First-principles data

crystal & space group & case & theory & remark & volume per atom [A^3/atom] & measured \\
\hline
Li₂NaPBr₆ & #148 & - & r2SCAN & - & 26 & - \\
rocksalt SnSe & #225 & - & r2SCAN & - & 27 & volume = 27.27 Å³/atom (diffraction) \\
AgYNa₂I₅Br & #1 & - & PBEsol & - & 37 & - \\
PtRb₂F₄Cl₂ & #139 & - & r2SCAN-L & - & 20 & - \\
SnSrO₂ & #59 & - & HSE06 & - & 22 & - \\
MgHgCd₂S₄ & #25 & - & MACE-MPA-0 (machine-learned potential) & - & 26 & - \\
ZrSn2S4Se2 & P3m1 & +1.5% uniaxial strain along [11-20] & rVV10 & - & 25 & - \\
Al₂AgO₃I & #8 & - & PBEsol & - & 16 & - \\
Sc2SbBi & P63/mmc & at 4 GPa & LDA & - & 24 & - \\
BaSe2 & I4/mmm & - & PET-MAD-S 1.6 (machine-learned potential) & - & 33 & BaSe2 (C2/c): volume = 33.10 Å³/atom (diffraction) \\
HfMo3C2N2 & P3m1 & - & MACE-MPA-0 (machine-learned potential) & - & 11 & - \\
WRh4Al3 & P4/mmm & - & HSE06 & - & 13 & - \\
WAl5 & R32 & - & EAM (force field) & doubtful: it relaxed to a cell whose proportions differ from the given one's by over 8% & 17 & - \\
GaPt₄Cd₃ & #139 & - & PET-OMAD-S (machine-learned potential) & - & 16 & - \\
BN & F-43m & -1% uniaxial strain along [001] & PET-MAD-S 1.6 (machine-learned potential) & - & 6 & unstrained BN (F-43m): volume = 5.91 Å³/atom (diffraction) \\
YInGaAlP4 & Pm & - & optPBE-vdW & - & 25 & - \\
HgS & Pmmn & - & PET-OMat-S (machine-learned potential) & - & 30 & HgS (F-43m): volume = 25.05 Å³/atom (diffraction) \\
VMoS₂Se₂ & #156 & - & optB86b-vdW & - & 19 & - \\
TiZrBa₂N₄ & #99 & biaxial ε∥ = +2.4%, (001) plane & r2SCAN & - & 18 & - \\
CdPt₅P & #123 & - & OFR2 & - & 16 & - \\
Ti3HfZn4 & P4/mmm & - & MACE-MPA-0 (machine-learned potential) & - & 16 & - \\
CoFe₃Nb₂ & #166 & - & HSE06 & doubtful & 14 & - \\
SiO₂ & #72 & at a pressure of 6 GPa & r2SCAN+D3(BJ) & - & 11 & SiO2 (P3221) at ambient pressure: volume = 12.58 Å³/atom (298 K, diffraction) \\
AuMgSr₂ & #38 & - & PET-OMat-S (machine-learned potential) & - & 34 & - \\